Simulation summary

When the (010) surface of WSiGe [Pmmn] (16.1 Å film) is calculated with PBE, the work function is 4.49 eV. We ran r2SCAN+D3(BJ) on a two-dimensional structure of S1 Sn1 Te1 [P3m1] (3 layers) (remark: doubtful) and found that its work function is 4.88 eV. When a sheet of 2H-TaS2 [P63/mmc] (5 layers) is calculated with PBE+D3(BJ), the work function is 5.93 eV. Measurements on TaS2 (P63/mmc) find a work function of 5.6 eV. We ran PBEsol on a (001) slab of Pt1 Zr1 (about 8 Å thick, with Al for the outermost Pt) and found that its work function is 4.25 eV. When the (110) surface plane of Si4 Ti1 Zr1 [F222] (6.4 Å film) is calculated with r2SCAN, the work function is 3.99 eV. When a sheet of MoAsI [R3m] (2 layers) is calculated with PBE+D3(BJ) (remark: doubtful), the work function is 5.32 eV. We ran LDA on the (11-20) surface of alpha-MoB2 [P6/mmm] (13.6 Å film) and found that its work function is 5.53 eV. When the (001) surface plane of Ge1 Ni1 Pd1 [P4/nmm] (18.9 Å film) is calculated with PBE, the work function is 4.31 eV. We ran LDA on the (111) surface of Ir2P [Fm-3m] (12.9 Å film) and found that its work function is 5.31 eV. We ran r2SCAN on a (100) film of AgAl3 (about 10 Å thick ({111} on the underlying cubic axes), with Sn for the outermost Al) and found that its work function is 4.10 eV. We ran PBEsol on the (110) surface plane of Fe1 Mn1 [P4/mmm] (8.6 Å film) (remark: doubtful) and found that its work function is 4.91 eV. When the (010) surface of Ti3CN2 [Cmmm] (19.1 Å film) is calculated with PBEsol, the work function is 3.46 eV.